Task: estimate the PBEsol+DMFT result for RhNiCu2 (Fm-3m).
Answer: maximum long-time d-shell magnetic moment in the paramagnetic phase 0.495 Bohr magnetons, largest unscreened (instantaneous) d-shell local moment 1.153 Bohr magnetons and quasiparticle mass enhancement 1.952

Q: What does DFT-r2SCAN give for half-Heusler HfPtGe (F-43m) (uniaxially strained by +1.2% along [001])?
A: The average volume per atom is 19 Å³/atom.

Q: What does DFT-PBEsol give for ZrCoNiZn (F-43m) (uniaxially strained by +0.5% along [111])?
A: The average volume per atom is 13 Å³/atom.

Q: What does MS0 give for LiPtAl2 (Fm-3m)?
A: The mean density of states in a window of roughly ±0.2 eV centred on EF is 0.234 states/eV per atom and the average electron speed at the Fermi level is 10.29 10⁵ m/s.

Q: What does MACE-MPA-0 (machine-learned potential) give for germanium disulfide (GeS2) (P42/nmc) (remark: doubtful: it includes the strain energy of another functional's geometry)?
A: The formation energy from the elements is -0.2 eV per atom.
Experimentally, GeS2 (phase not stated) has a formation enthalpy of -0.4332 eV/atom (298 K).

Task: estimate the HISS+SOC result for MoSSe (Cm).
Answer: calculated bandgap 1.5 eV
Measurements on MoSSe (Janus 1H monolayer, P3m1) find an optical gap of 1.75 eV (monolayer, 77 K, photoluminescence).

Q: What does PET-OMat-S (machine-learned potential) give for PtAl4 (R-3m)?
A: The bulk modulus K is 96 GPa.

Task: estimate the DFT (LDA) result for VAl2F4 (I4/mmm) (in the unit cell of VTl2F4).
Answer: mean density of states in a window of roughly ±0.2 eV centred on EF 0.597 states/eV per atom, spin polarisation in the vicinity of the Fermi level 75.92 % and maximum site-projected spin moment 1.982 Bohr magnetons